Simulation summary

Q: What does SevenNet-l3i5+D3(BJ) (machine-learned potential) give for EuH$_{2}$ (Pnma)?
A: The mean atomic volume is 12.9 Å³ per atom.
Experimentally, EuH2 (Pnma) has a volume of 14.20 Å³/atom (diffraction).

Task: estimate the r2SCAN result for ScBN$_{2}$ (P3m1).
Answer: mean atomic volume 10.3 Å³ per atom